Within HSE06 hybrid DFT, Ge1 Mn2 (space group P6$_{3}$/mmc) (-0.5% (0001) biaxial strain) (remark: doubtful; without LO-TO splitting) is found to have a top zone-centre optical mode of 228 cm⁻¹.

Ag2 Ge1 Hg1 S2 Se1 Te1 (space group P1) (with the lattice vectors of Ag$_{2}$HgSnS$_{2}$TeSe) was studied in DFT (PBEsol) (remark: without LO-TO splitting), where its top zone-centre optical mode equals 318 cm⁻¹.

HgYAuGa (space group F-43m) (on the lattice of MgYAuGa) was studied in HSE06 hybrid DFT (remark: without LO-TO splitting), where its top zone-centre optical mode equals 166 cm⁻¹.

Within r2SCAN meta-GGA, SrCaPtCu (space group F-43m) (on the lattice of SrCaPtAu) (remark: without LO-TO splitting) is found to have a top zone-centre optical mode of 173 cm⁻¹.

Within HSE06 hybrid DFT, Ta2 Tl1 (space group I4/mmm) (remark: without LO-TO splitting) is found to have a top zone-centre optical mode of 159 cm⁻¹.

Within r2SCAN meta-GGA, CdSnAs2 (space group P-4m2) (-1.2% biaxial strain in the (001) plane) (remark: without LO-TO splitting) is found to have a top zone-centre optical mode of 230 cm⁻¹.

Within r2SCAN meta-GGA, In2 La3 Zn1 (space group P4/mmm) (ε$_{biax}$ = +2.25% in the (001) plane, all other strains zero) (remark: without LO-TO splitting) is found to have a top zone-centre optical mode of 105 cm⁻¹.

Within MACE-MPA-0 (machine-learned potential), Al1 Ni6 Zr1 (space group P4/mmm) (remark: without LO-TO splitting) is found to have a top zone-centre optical mode of 288 cm⁻¹.

Cs1 Rb1 S1 Zn1 (space group F$\bar{4}$3m) was studied in DFT (PBEsol) (remark: without LO-TO splitting), where its top zone-centre optical mode equals 112 cm⁻¹.

Co1 La1 Mn1 P2 (space group I$\bar{4}$m2) (with the lattice vectors of SrMnCoP$_{2}$) was studied in PET-OMat-S (machine-learned potential) (remark: without LO-TO splitting), where its top zone-centre optical mode equals 394 cm⁻¹.

Br1 Cl1 Ge3 S2 (space group Cm) was studied in DFT (PBEsol) (remark: without LO-TO splitting), where its top zone-centre optical mode equals 274 cm⁻¹.

Within DFT (PBEsol), Al2 Ga4 P1 Sb5 (space group P3m1) (remark: without LO-TO splitting) is found to have a top zone-centre optical mode of 346 cm⁻¹.

Within DFT (PBEsol), Al4 As1 P2 Sb1 (space group R3m) (remark: without LO-TO splitting) is found to have a top zone-centre optical mode of 429 cm⁻¹.

Hf1 O6 Pb1 Sc2 (space group R3) (with the lattice vectors of Sc$_{2}$PbTiO$_{6}$) was studied in HSE06 hybrid DFT (remark: without LO-TO splitting), where its top zone-centre optical mode equals 724 cm⁻¹.

Within DFT (PBEsol), In2 Mg1 S2 Se1 Te1 (space group P1) (with the lattice vectors of MgGa$_{2}$SeS$_{2}$Te) (remark: without LO-TO splitting) is found to have a top zone-centre optical mode of 368 cm⁻¹.

2H-WSe$_{2}$ (space group P6$_{3}$/mmc) (-3% uniaxial strain parallel to [11$\bar{2}$0]) was studied in r2SCAN+D3(BJ) (remark: without LO-TO splitting), where its top zone-centre optical mode equals 314 cm⁻¹. In experiments on unstrained WSe2 (P63/mmc), the highest zone-centre phonon is 310 cm⁻¹ (resonant Raman scattering).